CuNi2CrO6 (P1) by r2SCAN+U (remark: the magnetic order is undecided) => largest atom-resolved magnetic moment 1.67 μB, saturation magnetic polarisation J_s 0.05 T, absolute spin polarisation at the Fermi level 75 %
CuGaO3 (P2_1/c) by r2SCAN meta-GGA => largest atom-resolved magnetic moment 0.89 μB, saturation magnetic polarisation J_s 0.00 T
Ti2MnC2H (P4/nmm) by r2SCAN meta-GGA => largest atom-resolved magnetic moment 3.03 μB, saturation magnetic polarisation J_s 0.72 T, absolute spin polarisation at the Fermi level 30 %, energy gain of the FM state over the most stable alternative spin configuration 25 meV per magnetic atom
Mn3Co2Ge5 (P3m1) by r2SCAN meta-GGA (remark: the magnetic order is undecided) => largest atom-resolved magnetic moment 4.05 μB, saturation magnetic polarisation J_s 0.81 T, absolute spin polarisation at the Fermi level 28 %, energy gain of the FM state over the most stable alternative spin configuration -13 meV per magnetic atom
Fe8Pd9Pt9 (P4/m) by r2SCAN meta-GGA => largest atom-resolved magnetic moment 3.44 μB, saturation magnetic polarisation J_s 1.00 T, absolute spin polarisation at the Fermi level 49 %, energy gain of the FM state over the most stable alternative spin configuration 32 meV per magnetic atom
YVNi (P-4m2) by r2SCAN meta-GGA => largest atom-resolved magnetic moment 1.47 μB, saturation magnetic polarisation J_s 0.00 T, absolute spin polarisation at the Fermi level 0.00 %, energy gain of the FM state over the most stable alternative spin configuration -56 meV per magnetic atom
U2Ir3Si (P6_3/mmc) by r2SCAN meta-GGA (remark: the magnetic order is undecided) => largest atom-resolved magnetic moment 1.48 μB, saturation magnetic polarisation J_s 0.00 T, absolute spin polarisation at the Fermi level 0.00 %, energy gain of the FM state over the most stable alternative spin configuration -3.4 meV per magnetic atom
Mn5SiO12 (Cmmm) by r2SCAN+U => largest atom-resolved magnetic moment 2.54 μB, saturation magnetic polarisation J_s 0.22 T, energy gain of the FM state over the most stable alternative spin configuration -28 meV per magnetic atom
Co2CuGe3 (Pnma) by r2SCAN meta-GGA (remark: the magnetic order is undecided) => largest atom-resolved magnetic moment 0.23 μB, saturation magnetic polarisation J_s 0.06 T, absolute spin polarisation at the Fermi level 0.00 %, energy gain of the FM state over the most stable alternative spin configuration 1 meV per magnetic atom
Sr6ZrTi3Tc2O18 (I4) by r2SCAN+U => largest atom-resolved magnetic moment 1.48 μB, saturation magnetic polarisation J_s 0.00 T, energy gain of the FM state over the most stable alternative spin configuration -288 meV per magnetic atom
Mn2O3 (C2/c) by r2SCAN+U => largest atom-resolved magnetic moment 3.35 μB, saturation magnetic polarisation J_s 0.00 T, energy gain of the FM state over the most stable alternative spin configuration -30.1 meV per magnetic atom [measured: Mn2O3 (Pbca): ordered moment = 3.1 μB (for Mn, 2 K, neutron powder diffraction)]
Ag2IrWO6 (P2/m) by r2SCAN meta-GGA (remark: the magnetic order is undecided) => largest atom-resolved magnetic moment 0.19 μB, saturation magnetic polarisation J_s 0.02 T, absolute spin polarisation at the Fermi level 33 %, energy gain of the FM state over the most stable alternative spin configuration -2 meV per magnetic atom